Within HSEsol, sulvanite-type copper tantalum sulfide (space group P-43m) is found to have a theoretical band gap Eg of 2.92 eV. Experiment gives it a band gap of 2.75 eV (powder, optical measurement). Within r2SCAN+rVV10, trigonal BaMn2Bi2 (space group P-3m1) is found to have a highest magnetic moment on any atom of 4.35 μB, a magnetization of 0.00 T and an energy of the lowest non-ferromagnetic order relative to the ferromagnetic state of -182 meV per magnetic atom. In experiments on BaMn2Bi2 (ThCr2Si2-type, I4/mmm), the ordered moment is 3.83 μB (single crystal, for Mn, 4 K, single-crystal neutron diffraction).